Computed values

DFT-HSE06 gives HgUO4 in Cmmm, #65 a calculated least direct gap of 3.81 eV.

DFT-HSE06 gives Si2H2Te in P21/m, #11 a calculated least direct gap of 2.12 eV.

r²SCAN+rVV10 predicts that KI5O13 in P1, #1 has a calculated least direct gap of 3.43 eV.

DFT-HSE06 gives Ca2PbI6 in R-3m, #166 a calculated least direct gap of 3.35 eV.

DFT-HSE06 predicts that CaCN3H3 in P-6, #174 has a calculated least direct gap of 4.87 eV.

DFT-HSE06 predicts that K2NaBP2 in Ibam, #72 has a calculated least direct gap of 1.51 eV.

DFT-HSE06 gives LiAs3O4Cl2 in P21, #4 a calculated least direct gap of 3.75 eV.

DFT-HSE06 gives Ba2NI in R-3m, #166 a calculated least direct gap of 1.92 eV.

DFT-HSE06 predicts that La4O4TeS in P4/mmm, #123 has a calculated least direct gap of 2.89 eV.

DFT-HSE06 gives Be4PdO5 in P42/mmc, #131 a calculated least direct gap of 2.21 eV.

DFT-HSE06 gives columbite-type MgNb2O6 a calculated least direct gap of 5.20 eV. Measurements on it find an optical gap of 4.2 eV (single crystal, 15 K, optical absorption edge).

DFT-HSE06 gives MgGeTeO6 in P312, #149 a calculated least direct gap of 4.99 eV, a density of 5.47 g/cm³ and an energy above competing phases of -10 meV/atom.

DFT-HSE06 gives In2S3 in Pm, #6 a calculated least direct gap of 2.10 eV, a density of 3.30 g/cm³ and an energy above competing phases of 25 meV/atom. In the lab, In2S3 (β, I41/amd) shows a smallest direct gap of 2.0 eV (300 K, optical) and a density of 4.63 g/cm³ (300 K).

DFT-HSE06 gives K2YScSe4 in P2/m, #10 a calculated least direct gap of 2.49 eV.

DFT-HSE06 gives FeOsP8 in C2, #5 a calculated least direct gap of 1.91 eV.

DFT-HSE06 predicts that Cs2SrGeO4 in P21/m, #11 has a calculated least direct gap of 5.00 eV.